DFT results

- Sc2IrAl (space group No. 123): r²SCAN formation energy -0.80 eV/atom
- Mn2FeNi9 (space group No. 123): r²SCAN formation energy -0.19 eV/atom
- Tl2AgCrS4 (space group C2/c): r²SCAN+rVV10 formation energy -0.45 eV/atom
- Ni2CuAl (space group No. 139): r²SCAN formation energy -0.38 eV/atom [lab value: Ni2CuAl (alloy, Pm-3m): formation enthalpy -155.6 kJ/mol (high-temperature direct reaction calorimetry)]
- Ag2PbGeF8 (space group No. 10): r²SCAN formation energy -2.13 eV/atom
- TiNb2Mo (space group No. 123): r²SCAN formation energy -0.03 eV/atom
- KLiThSe3 (space group No. 63): r²SCAN+rVV10 formation energy -1.79 eV/atom
- Sr2Rh3PtAs4 (space group No. 115): r²SCAN formation energy -0.83 eV/atom
- Li2TlLaBr6 (space group No. 146): r²SCAN+rVV10 formation energy -1.75 eV/atom
- NaSrGaP2 (space group No. 12): r²SCAN+rVV10 formation energy -0.76 eV/atom
- Mn3Co2RuAs3 (space group Amm2): r²SCAN formation energy -0.30 eV/atom
- LuGe2 (space group No. 63): r²SCAN formation energy -0.59 eV/atom
- PdPtGe4 (space group No. 30): r²SCAN formation energy -0.23 eV/atom
- Mg5GaSn (space group No. 123): r²SCAN formation energy -0.14 eV/atom
- Na2Te2O5 (space group No. 15): r²SCAN formation energy -1.45 eV/atom
- CsCoPdF6 (space group No. 74): r²SCAN+U formation energy -2.19 eV/atom